Calculated properties

When CoLuF6 (P4_2/mcm) is calculated with PBE+U, the largest local magnetic moment (spin contribution) is 3.290 Bohr magnetons. We ran revPBE+D3(BJ) on Cd2ZnSeTe2 (P3m1) and found that its CBM effective mass is 0.08 m₀. When Ga3InSe4 (P3m1) is calculated with RPBE+D3, the computed minimum direct band gap is 0.749 eV. We ran GFN1-xTB (tight binding) on elemental silicon (Si) (C2/m) (ε_[100] = +3.6%, uniaxial) and found that its cell volume per atom is 23 Å³ per atom. Measurements on unstrained Si (Fd-3m) find a volume of 20.02 Å³/atom (300 K, diffraction). When zircon-type yttrium orthoarsenate is calculated with HSE06@PBE, the computed minimum direct band gap is 5.618 eV. We ran PBE on FeMn2CSn (P4/mmm) (at 8 GPa) and found that its net spin moment is 0.5 μB/atom. When Zr3HfSe8 (P-3m1) (+0.5% (0001) biaxial strain) is calculated with MACE-MPA-0+D3(BJ) (machine-learned potential), the ΔE vs. the undeformed cell is 0.467 meV per atom and the average of the two in-plane principal stresses (tension taken as positive) is 0.605 GPa. When anatase titanium(IV) oxide (+2.4% (001) biaxial strain) is calculated with r²SCAN, the CBM effective mass is 0.64 m₀. Experiment gives unstrained TiO2 (anatase, I41/amd) an electron mass of 1 m_e (single crystal). We ran mBJ on PbZnSSe (R3m) and found that its computed E_gap is 0.7 eV. When SnCdSiGeO7 (P1) is calculated with PBE, the length of lattice vector a is 4.811 angstrom, the b is 5.547 angstrom, the c is 5.604 angstrom, the calculated density is 5.180 g/cc, the average nearest-neighbor distance is 1.775 angstrom and the shortest O–X distance (X in the first shell) is 1.625 angstrom. When Al10P8SbAs (Pm) is calculated with GFN1-xTB (tight binding) (remark: without LO-TO splitting), the ω_max(Γ) is 442 cm^-1. We ran PBE on Al5Ga4Co3Er2 (Cmcm) and found that its ΔHf is -0.5 eV atom⁻¹. When SnSi2Ge3 (Cm) (chemically ordered, Cm) is calculated with PBEsol, the calculated density is 4.629 g/cc, the average nearest-neighbor distance is 2.428 angstrom, the length of lattice vector a is 7.010 angstrom, the b is 12.14 angstrom, the c is 7.020 angstrom and the angle β between the conventional lattice vectors a and c is 109.4 °. When TaY2SbO8 (Cm) is calculated with LDA (remark: doubtful: it includes the strain energy of another functional's geometry), the ΔHf is -3.1 eV atom⁻¹. We ran PBEsol on body-centered cubic titanium (remark: doubtful: the cell is unstable against strain in DFT) and found that its single-crystal elastic constant C11 is 99.93 GPa, its single-crystal elastic constant C12 is 119.4 GPa and its single-crystal elastic constant C44 is 39.43 GPa. When NbCrHfN3 (I4mm) (constrained to the HfTiNbN3 lattice) is calculated with LAK, the mean density of states in a window of roughly ±0.2 eV centred on EF is 0.340 states/eV per atom, the spin polarization near the Fermi level is 4.99 % and the largest local magnetic moment (spin contribution) is 2.988 Bohr magnetons. We ran PBEsol on Al2PBi (P3m1) (+0.8% biaxial strain in the (11-20) plane) and found that its cell volume per atom is 26 Å³ per atom. When CrHfSb2 (P-3m1) (+2% (0001) biaxial strain) is calculated with PBEsol, the length of lattice vector a is 4.073 angstrom, the c is 6.095 angstrom, the calculated density is 8.988 g/cc, the average nearest-neighbor distance is 2.756 angstrom, the shortest Hf–X distance (X in the first shell) is 2.908 angstrom and the distance from hafnium to the furthest atom in its first coordination sphere is 3.047 angstrom. When CdHgSSe (R3m) (at 1 GPa) is calculated with PET-MAD-S 1.6 (machine-learned potential) (remark: without LO-TO splitting), the ω_max(Γ) is 249 cm^-1. We ran PET-MAD-S 1.6 (machine-learned potential) on GaInTe2 (I4/mcm) and found that its cell volume per atom is 31 Å³ per atom. When CoGe2NiSi4 (Pm) (constrained to the CoPt2NiSi4 lattice) is calculated with PBE, the computed E_gap is 0.0 eV. When HgCdSeTe (P3m1) ([0001], [11-20] shear strain component = +6.75%) is calculated with r²SCAN, the average nearest-neighbor distance is 2.710 angstrom, the shortest Cd–X distance (X in the first shell) is 2.660 angstrom and the distance from cadmium to the furthest atom in its first coordination sphere is 2.818 angstrom. When CsCl-type cobalt monosilicide (Pm-3m) (1.5 GPa) is calculated with WC, the mean density of states in a window of roughly ±0.2 eV centred on EF is 0.891 states/eV per atom, the average vF is 2.596 10⁵ m/s, the spin polarization near the Fermi level is -53.18 % and the largest local magnetic moment (spin contribution) is 0.466 Bohr magnetons. We ran LDA on ZnMgO2 (Cm) (Cm chemical order, 44% hetero-pairs) (remark: doubtful: it includes the strain energy of another functional's geometry) and found that its ΔHf is -2.3 eV atom⁻¹.